Ga2BN3 (space group Imm2), (100) surface, 8.8 Å film
functional: HSE12s
IP: 6.18 eV

NaCaClBr2 (100) surface (space group Cmcm), 4.1 Å thick film
functional: r2SCAN meta-GGA
CBM depth below vacuum: 2.42 eV

Y2MnSnO6 (space group R3), neutral vacant O site (site 2 of 2), 40-site supercell, all Δμ = 0 relative to the elemental phases
functional: HSE06 hybrid DFT
remark: doubtful: it includes the strain energy of another functional's geometry
energy of formation: 5.21 eV

TlSnBr3 (space group Cmcm)
functional: r2SCAN meta-GGA
a-axis length: 4.353 Å
b lattice parameter: 14.11 Å
c lattice constant: 11.11 Å

Rb3KCu2P2 (space group Pm)
functional: GW (G₀W₀@r²SCAN)
computed largest energy gap near the Fermi level: 1.765 eV
computed energy gap between occupied and unoccupied states: 1.765 eV

YSc2N3 (001) surface (space group P4/nmm), 13.8 Å thick film
functional: HSE06 hybrid DFT
IP: 3.13 eV

PtPd2Ni4 (11-20) surface (space group R3m), 5.3 Å thick film
functional: MACE-MPA-0 (machine-learned potential)
surface energy γ: 1.83 J/m^2

Zr2CoZn (space group P4/mmm), Ti at the Zr position, 1-in-16 replacement
functional: r2SCAN meta-GGA
ΔE_sub: 0.19 eV

SrScPd2Al (space group I-4m2), neutral vacant Pd site, 25-site supercell, all Δμ = 0 relative to the elemental phases
functional: r2SCAN meta-GGA
energy of formation: 2.30 eV

NbPo2H (space group R3m)
functional: r²SCAN+D3(BJ)
E_form: -0.33 eV atom⁻¹

MgYAu2 (10-10) surface (space group P63/mmc), 4.0 Å thick film
functional: r²SCAN+SOC
computed bandgap: 0.00 eV

Pt5In (space group P-62m), Co at the Pt position (next to 3 In and 9 Pt), doped with 3.33% cobalt
functional: HISS
electronic DOS in a window of about ±0.4 eV centered on the Fermi energy: 0.465 states/eV per atom
spin polarization around the Fermi energy: -27.16 %
net μ_spin per cell: 9.234 μB
maximum site-projected spin moment: 2.591 μB

NbCo2Ga (space group Fm-3m), (110) surface, 4.2 Å film
functional: DFT (PBEsol)
average nearest-neighbor distance: 2.363 Å
slab thickness between the outermost nuclei: 2.304 Å
shortest nearest-neighbor distance: 2.320 Å

Nb6FePd (space group Pm-3)
functional: SevenNet-l3i5 (machine-learned potential)
volume: 17.2 Å³ per atom

RuCoGa2 (110) surface (space group Fm-3m), 8.3 Å thick film
functional: r²SCAN+rVV10
E_vac − E_F: 4.89 eV

CsPS3 (space group Immm)
functional: PET-MAD-S 1.6 (machine-learned potential)
shear modulus (VRH average): 4.61 GPa
polycrystalline Young's modulus (Hill): 11.91 GPa
polycrystalline Poisson's ratio ν (Hill average): 0.291
longitudinal wave velocity of the polycrystalline aggregate: 2.372 km s⁻¹
shear sound speed (polycrystalline): 1.288 km s⁻¹
Debye characteristic temperature from elastic data: 136.1 K

Rh2NiSn (space group Fm-3m), (110) surface, 4.3 Å film
functional: HSE06 hybrid DFT
remark: doubtful
E_vac − E_F: 4.53 eV

HgZnTe2 (110) surface (space group I-42d), 8.9 Å thick film
functional: HSE06 hybrid DFT
computed direct band gap: 1.854 eV

SrZn3 (100) surface (space group C2/m), 6.1 Å thick film
functional: r²SCAN+rVV10
electronic DOS in a window of about ±0.4 eV centered on the Fermi energy: 0.584 states/eV per atom

YHf2Rh3 (space group P4/mmm)
functional: PET-OMat-S (machine-learned potential)
volume: 18.5 Å³ per atom

Pd3Ni (0001) surface (space group P63/mmc), 6.6 Å thick film
functional: DFT (PBEsol)
surface energy γ: 1.69 J/m^2

MgCo3Al2 (space group P4/mmm)
functional: PET-OMat-S (machine-learned potential)
elastic constant C44: 114.0 GPa
polycrystalline Poisson's ratio ν (Hill average): 0.222
longitudinal wave velocity of the polycrystalline aggregate: 6.795 km s⁻¹
shear sound speed (polycrystalline): 4.064 km s⁻¹
Debye characteristic temperature from elastic data: 580.4 K

rhombohedral BiAlO3 (space group R3c), Sc at the Bi position, 1-in-8 replacement
functional: DD-r²SCANH
computed largest energy gap near the Fermi level: 4.982 eV
computed energy gap between occupied and unoccupied states: 4.982 eV

D03 Fe3Ga (space group Fm-3m), Pt substituting for Fe (next to 4 Fe and 4 Ga), 1 in 24
functional: DFT (PBEsol)
spin polarization around the Fermi energy: -25.16 %
net μ_spin per cell: 45.9 μB
maximum site-projected spin moment: 2.470 μB

Ta3NbTi2C6 (space group P3m1), neutral vacant Ti site (site 1 of 2), 48 atoms/cell
functional: r2SCAN meta-GGA
mean outward NN displacement Δr around the defect: 0.060 Å
maximum change in position of a host atom: 0.082 Å

Zr4NiGa (space group I422), (100) surface, 13.3 Å film
functional: r2SCAN meta-GGA
electronic DOS in a window of about ±0.2 eV centered on the Fermi energy: 1.152 states/eV per atom

Ba4Pb2Bi5 (space group P2/m)
functional: PET-OMat-S (machine-learned potential)
incompressibility: 28 GPa

MgPtSn (space group P-62m)
functional: mBEEF
electronic DOS in a window of about ±0.4 eV centered on the Fermi energy: 0.349 states/eV per atom

NbVNi6 (space group Pmm2)
functional: MACE-MPA-0 (machine-learned potential)
volume: 11.9 Å³ per atom

TlHgCl3 (space group Pnma), Pb at the Tl position, 1-in-8 replacement
functional: HSE06 hybrid DFT
computed largest energy gap near the Fermi level: 2.397 eV
computed energy gap between occupied and unoccupied states: 0.000 eV
experiment: undoped TlHgCl3 (Pnma): band gap 2.74 eV (single crystal, 292 K, optical absorption edge)

NiB4 (11-20) surface (space group R-3m), 10.1 Å thick film
functional: DFT (PBEsol)
surface energy γ: 2.52 J/m^2

ZrTa5Al2C4 (space group P-3m1), Hf at the Ta position (site 3 of 3), 1-in-20 replacement
functional: DFT (PBEsol)
ΔE_sub: -0.69 eV